Simulation summary

PtCu5 (C2/m), (100) face, film 5.2 angstroms in thickness / GGA-PBEsol / γ_surf: 1.86 J m-2
1T-HfSe2 (P-3m1), sheet, 4 layers / optB88-vdW / electron affinity χ: 5.21 eV
alpha-quartz germanium dioxide (P3_121), (0001) face, film 11.6 angstroms in thickness / LDA (remark: doubtful: it includes the strain energy of another functional's geometry) / γ_surf: 0.42 J m-2
MnFeGaBi (Pmn2_1), (100) face, film 4.1 angstroms in thickness / GGA-PBEsol / average nearest-neighbor distance: 2.530 Å / separation of the film's two opposite outermost atomic planes: 3.462 Å / separation of the closest pair of atoms: 2.468 Å
Ti3CN2 (P-3m1), fluorine at the nitrogen position, 1/8 substitution / GGA-PBE / mean density of states in a window of roughly ±0.4 eV centred on EF: 0.381 states/eV per atom
Ni2InSb (Pmn2_1), (100) face, film 5.8 angstroms in thickness / GGA-PBEsol / computed bandgap energy: 0.00 eV
carbon (Fd-3m), substitutional nitrogen atom, 1/54 substitution / SevenNet-l3i5 (machine-learned potential) / energy of substitution: 0.70 eV
Mg2BeB2O6 (Pnn2) / GGA-PBEsol / formation enthalpy: -2.58 eV atom⁻¹
Pb6S3Se2Te (C2/m), (100) surface, 6.4 Å film / GGA-PBEsol / γ_surf: 0.56 J m-2
In3Ga2As5 (Imm2) / GGA-PBEsol / cell volume per atom: 25.9 Å^3/atom
InGaN2 (R3m), (11-20) face, film 8.5 angstroms in thickness / HSE06@PBE / computed bandgap energy: 1.43 eV [lab value: In0.5Ga0.5N (alloy, wurtzite, P63mc): band gap 1.75 eV (film, 295 K, optical absorption)]
FePd (R-3m), (11-20) surface, 5.3 Å film / GGA-PBEsol / mean density of states in a window of roughly ±0.2 eV centred on EF: 0.887 states/eV per atom / electron spin polarization in an energy window around EF: -67.58 % / largest atomic spin magnetic moment: 3.015 μB